Computed values

Calculations on Rb2Na2TiTe4 in C222 with PBEsol (remark: doubtful) yield an effective mass of electrons of 1.60 m0.
When SbF3 (Ama2) at ambient pressure is measured, the refractive index is 1.667 (at 589 nm, greatest principal value). With G0W0+BSE, we obtain for SbF3 in Ama2 (at 1 GPa) an Eb (lowest direct exciton) of 1.122 eV and an index of refraction at 589 nm (excitons included) of 1.792.
With LDA, we obtain for Cs3RbCa4As2Sb2 in I4mm an effective mass of electrons of 0.25 m0.
With r2SCAN, we obtain for NaAlH4 in Cmcm (keeping the NaGaH4 lattice) an average nearest-neighbor distance of 1.728 Å and an average distance from the Al site to its 4 nearest neighbors of 1.621 Å.
With HSE06, we obtain for Ta2WVP4 in P-6m2 (remark: doubtful: it includes the strain energy of another functional's geometry) an E_form of -0.9 eV atom⁻¹.
Calculations on HfNbMo2 in Fm-3m with HSE06 yield an average DOS within approximately ±0.2 eV of the Fermi level of 0.994 states/eV per atom and an average Fermi velocity of 6.078 10⁵ m/s.
Calculations on AlGa2PBi2 in I-4m2 with SevenNet-l3i5 (machine-learned potential) yield a Hill-averaged shear modulus GH of 17.12 GPa, a Hill-averaged Young's modulus of 45.65 GPa, an elastic constant C11 of 61.66 GPa, an elastic constant C12 of 34.62 GPa, an elastic constant C13 of 37.93 GPa and an elastic constant C33 of 65.84 GPa.
Calculations on calcium titanate-type MgAl2O4 (uniaxial [100] strain of +2.25%) with r2SCAN yield a d_max from O to its first coordination shell of 2.025 Å and a mean transverse normal strain of -0.267 %.
With MACE-MPA-0 (machine-learned potential), we obtain for PtNi2Ga in I-4m2 a bulk modulus B0 of 189 GPa.
With PET-MAD-S 1.6+D3(BJ) (machine-learned potential), we obtain for ZnSnPAs in I212121 a volume per atom of 24 Å3/atom.
With r2SCAN, we obtain for Li7O2Cl3 in I4/mmm (P = 1.5 GPa) a theoretical E_gap of 6.0 eV.
Calculations on ordered Cd0.5Hg0.5S in I-42d (biaxially strained by +1.5% in the (100) plane) with SevenNet-0+D3(BJ) (machine-learned potential) yield an E_strained − E_unstrained of 0.848 meV per atom and a mean in-plane stress σ∥ (positive = tensile) of 0.352 GPa.
Calculations on LaLiSTe in R-3m (biaxially strained by +1.5% in the (10-10) plane) with HSE06 yield a frequency of the lowest Γ-point optical mode (negative values denote imaginary frequencies) of 52.58 cm-1.
With HSE06, we obtain for YScAg4 in C2/m a volume per atom of 20 Å3/atom.
Calculations on Ga3AlP2Sb2 in R3m (uniaxial [11-20] strain of +2.4%) with PET-OMAD-S (machine-learned potential) yield a volume per atom of 25 Å3/atom.
With PBEsol, we obtain for Mg4Au2In in R-3m a bulk modulus B0 of 63 GPa.
With r2SCAN, we obtain for Al2SSe2 in I41md (keeping the Ga2SSe2 lattice) an average nearest-neighbor distance of 2.292 Å and an average distance from the Al site to its 4 nearest neighbors of 2.382 Å.
Calculations on delafossite ScCuO2 in R-3m with vdW-DF3-opt1 yield a frequency of the lowest Γ-point optical mode (negative values denote imaginary frequencies) of 133.7 cm-1.
With WC, we obtain for Ti4C2GeZn in P-6m2 (keeping the Ti4C2GeSn lattice) an average DOS within approximately ±0.2 eV of the Fermi level of 0.539 states/eV per atom.
Calculations on V6Mo3MnCr2 in Cmmm (+2.4% uniaxial strain along [010], other dimensions held) with r2SCAN yield a frequency of the lowest Γ-point optical mode (negative values denote imaginary frequencies) of 145.6 cm-1.
With SOGGA, we obtain for Pt3Cu in I4/mmm a volume per atom of 14 Å3/atom.
Calculations on Ba3Lu4O9 in R32 with SevenNet-l3i5 (machine-learned potential) yield an E_form of -3.3 eV atom⁻¹.
Calculations on AgSiP in R3m with HSE06 yield a cell parameter a of 3.482 Å, a c-axis length of 17.78 Å, a theoretical density of 4.453 g/cc and an average nearest-neighbor distance of 2.324 Å.
Experimentally, BaZrN2 (P4/nmm) has a band gap of 1.97 eV (polycrystal, optical absorption edge). Calculations on BaZrN2 in I-42d with PBEsol yield a theoretical E_gap of 2.2 eV.